At the PBEsol level, Ta2Co (No. 140) (+1% biaxial strain in the (110) plane) shows an energy relative to the unstrained cell of 3.023 meV/atom and a mean in-plane stress, positive in tension of 3.054 GPa.

According to r2SCAN, TiGe (No. 194) has a lowest optical phonon at the zone centre (negative if imaginary) of 160.6 cm⁻¹.

At the PBEsol level, Zr8Co2CuNi (No. 89) shows a bulk modulus of 128 GPa.

According to PBEsol, Sc2PbTiO6 (No. 146) (+2.4% biaxial strain in the (0001) plane) has a lowest optical phonon at the zone centre (negative if imaginary) of 71.24 cm⁻¹, a mean electronic relative permittivity of 6.212, a long-wavelength refractive index (mean over directions) of 2.492 and a birefringence (extraordinary less ordinary index) of -0.116.

According to r2SCAN, LaZn4In (No. 65) has a resistivity at 300 K of 19.0 μΩ cm.

At the PET-MAD-S 1.6 (machine-learned potential) level, Ga4PBiSb2 (No. 160) shows a bulk modulus of 51 GPa.

At the PET-OMat-S (machine-learned potential) level, BeAg2GeSe4 (No. 82) shows a lowest optical phonon at the zone centre (negative if imaginary) of 29.77 cm⁻¹.

According to HSE06+D3(BJ), Sb2SeTe2 (C2/m) has a volume of 28.7 Å³/atom. As measured, Sb2SeTe2 (R-3m) has a volume of 30.32 Å³/atom (302 K, diffraction).

At the PBEsol+D3 level, LiCa2AsO (No. 123) (on the lattice of LiCa2PO) (remark: doubtful: the gap is so narrow that the bands may be crossed or inverted) shows a theoretical smallest direct gap of 0.097 eV.

At the PBEsol level, Zn2SnS2Se (P3m1) (remark: without LO-TO splitting) shows a highest zone-center phonon of 356 cm-1.

At the HSE06 level, τ-manganese aluminum (-1% uniaxial strain along [100]) (remark: doubtful) shows a lowest optical phonon at the zone centre (negative if imaginary) of 251.4 cm⁻¹.

According to r²SCAN+rVV10, LaRhGe3 (No. 107) has a density of states within about 0.2 eV of the Fermi level of 0.297 states/eV per atom.

At the HSEsol level, Rb2WOCl5 (I4mm) shows a volume of 26.3 Å³/atom.

At the LDA level, Ga2Al2AsSb3 (No. 160) (remark: doubtful: it includes the strain energy of another functional's geometry) shows a formation energy of -0.15 eV/atom.

At the r2SCAN level, Rb2Mg2PSb (No. 99) shows a lowest optical phonon at the zone centre (negative if imaginary) of 63.74 cm⁻¹, a mean lattice thermal conductivity at 300 K of 2.326 W/(m K), a lattice thermal conductivity across the c axis at 300 K of 3.046 W/(m K), a lattice thermal conductivity along the c axis at 300 K of 0.885 W/(m K) and a mean lattice thermal conductivity at 300 K with a single isotope of each element of 2.361 W/(m K).

At the PBEsol level, RaSrBr4 (No. 166) (+2% biaxial strain in the (0001) plane) shows an energy relative to the unstrained cell of 2.870 meV/atom and a mean in-plane stress, positive in tension of 0.637 GPa.